Simulation summary

monoclinic MnO(OH)·2H2O [P2_1]
functional: r²SCAN+rVV10
site magnetic moment (max.): 3.20 μ_B
magnetisation μ_0M: 0.00 T
FM stabilisation energy against the most favourable competing order: -65 meV per magnetic atom

NaTcO(AsO4) [C2/c]
functional: DFT-r2SCAN
site magnetic moment (max.): 1.41 μ_B
magnetisation μ_0M: 0.00 T
FM stabilisation energy against the most favourable competing order: -256 meV per magnetic atom

Fe3AlO6 [R3]
functional: r²SCAN+U
site magnetic moment (max.): 3.93 μ_B
magnetisation μ_0M: 0.60 T
FM stabilisation energy against the most favourable competing order: -163 meV per magnetic atom

tetragonal CsMn2Zn2As3 [P4mm]
functional: DFT-r2SCAN
site magnetic moment (max.): 3.97 μ_B
magnetisation μ_0M: 0.00 T
FM stabilisation energy against the most favourable competing order: -401 meV per magnetic atom

monoclinic MnScO3 [P2_1/c]
functional: r²SCAN+U+rVV10
site magnetic moment (max.): 3.33 μ_B
magnetisation μ_0M: 0.90 T
FM stabilisation energy against the most favourable competing order: 2 meV per magnetic atom
measured: MnScO3 (hexagonal YMnO3 type, P63cm): ordered moment 4 μB (for Mn, approximate, neutron diffraction)

cubic CaYNi4 [F-43m]
functional: DFT-r2SCAN
site magnetic moment (max.): 0.11 μ_B
magnetisation μ_0M: 0.04 T
magnitude of the spin polarisation P at the Fermi energy: 28 %

triclinic Cs3MnFeS4 [P1]
functional: DFT-PBE
site magnetic moment (max.): 3.27 μ_B
magnetisation μ_0M: 0.00 T
FM stabilisation energy against the most favourable competing order: -640.2 meV per magnetic atom

triclinic BaNi2Ge2O8 [P-1]
functional: r²SCAN+U
site magnetic moment (max.): 1.00 μ_B
magnetisation μ_0M: 0.00 T

orthorhombic EuPtBi [Pnma]
functional: DFT-PBE
site magnetic moment (max.): 6.73 μ_B
magnetisation μ_0M: 0.00 T
magnitude of the spin polarisation P at the Fermi energy: 0.0 %
FM stabilisation energy against the most favourable competing order: -10 meV per magnetic atom

tetragonal LuMnCoSi2 [I-4m2]
functional: DFT-r2SCAN
site magnetic moment (max.): 2.89 μ_B
magnetisation μ_0M: 0.55 T
magnitude of the spin polarisation P at the Fermi energy: 62 %
FM stabilisation energy against the most favourable competing order: 10 meV per magnetic atom

Sr2MnWO6 [R-3]
functional: DFT-r2SCAN
site magnetic moment (max.): 4.11 μ_B
magnetisation μ_0M: 0.00 T
FM stabilisation energy against the most favourable competing order: -22 meV per magnetic atom
measured: Sr2MnWO6 (P21/c): ordered moment 4.54 μB (for Mn, 2.4 K, neutron powder diffraction)

FeAsO4 [I-4]
functional: r²SCAN+U
site magnetic moment (max.): 3.84 μ_B
magnetisation μ_0M: 0.00 T
FM stabilisation energy against the most favourable competing order: -10.6 meV per magnetic atom
measured: FeAsO4 (P21/c): ordered moment 4.01 μB (for Fe, 4.2 K, time-of-flight neutron powder diffraction)

tetragonal Zr2FeCoSb2 [P-4m2]
functional: DFT-PBE
site magnetic moment (max.): 1.13 μ_B
magnetisation μ_0M: 0.10 T
magnitude of the spin polarisation P at the Fermi energy: 96 %
FM stabilisation energy against the most favourable competing order: 12 meV per magnetic atom

EuMgSi [Pnma]
functional: DFT-PBE
site magnetic moment (max.): 6.76 μ_B
magnetisation μ_0M: 1.15 T
magnitude of the spin polarisation P at the Fermi energy: 99 %
FM stabilisation energy against the most favourable competing order: 24 meV per magnetic atom
measured: ordered moment 6.74 μB (for Eu, 5.5 K, neutron powder diffraction), saturation moment per atom 2.3 μB (powder, 3 K, vibrating sample magnetometry)

Sr3Fe2O5(OH)2·2H2O [C2]
functional: r²SCAN+rVV10
site magnetic moment (max.): 3.59 μ_B
magnetisation μ_0M: 0.00 T
FM stabilisation energy against the most favourable competing order: -368 meV per magnetic atom

rhombohedral Ca2Mn3O8 [R-3m]
functional: r²SCAN+rVV10
remark: the magnetic order is undecided
site magnetic moment (max.): 2.54 μ_B
magnetisation μ_0M: 0.70 T
FM stabilisation energy against the most favourable competing order: 0.0 meV per magnetic atom
measured: Ca2Mn3O8 (C2/m): ordered moment 2 μB (for Mn, 4 K, neutron powder diffraction)

rock-salt MnO [Fm-3m]
functional: r²SCAN+U
site magnetic moment (max.): 4.27 μ_B
measured: ordered moment 4.7 μB (rock-salt, for Mn)

rhombohedral MnSn2Te2I2 [R-3m]
functional: r²SCAN+rVV10
site magnetic moment (max.): 4.47 μ_B
magnetisation μ_0M: 0.00 T
FM stabilisation energy against the most favourable competing order: -2.9 meV per magnetic atom

orthorhombic Mn4Pd6Hg5B4 [Immm]
functional: DFT-r2SCAN
remark: the magnetic order is undecided
site magnetic moment (max.): 3.10 μ_B
magnetisation μ_0M: 0.00 T
magnitude of the spin polarisation P at the Fermi energy: 0.0 %
FM stabilisation energy against the most favourable competing order: -1 meV per magnetic atom

cubic K2CuFeF6 [Fm-3m]
functional: DFT-r2SCAN
site magnetic moment (max.): 3.87 μ_B
magnetisation μ_0M: 0.00 T
FM stabilisation energy against the most favourable competing order: -10 meV per magnetic atom

rhombohedral Na3Cr4O8 [R-3m]
functional: DFT-r2SCAN
remark: the magnetic order is undecided
site magnetic moment (max.): 2.38 μ_B
magnetisation μ_0M: 0.36 T
magnitude of the spin polarisation P at the Fermi energy: 100 %
FM stabilisation energy against the most favourable competing order: -5 meV per magnetic atom

spinel CuNi2S4
functional: DFT-r2SCAN
site magnetic moment (max.): 0.51 μ_B
magnetisation μ_0M: 0.11 T
magnitude of the spin polarisation P at the Fermi energy: 91 %
FM stabilisation energy against the most favourable competing order: 17 meV per magnetic atom

orthorhombic BaMnAs2 [Cmcm]
functional: DFT-r2SCAN
site magnetic moment (max.): 3.96 μ_B
magnetisation μ_0M: 0.00 T
magnitude of the spin polarisation P at the Fermi energy: 0.0 %
FM stabilisation energy against the most favourable competing order: -342 meV per magnetic atom

UPtAl [P-62m]
functional: DFT-r2SCAN
site magnetic moment (max.): 2.16 μ_B
magnetisation μ_0M: 0.00 T
magnitude of the spin polarisation P at the Fermi energy: 0.0 %
FM stabilisation energy against the most favourable competing order: -5 meV per magnetic atom
measured: ordered moment 1.16 μB (for U, 2 K, polarized neutron diffraction), saturation moment per atom 0.46 μB (magnetisation along the easy c axis)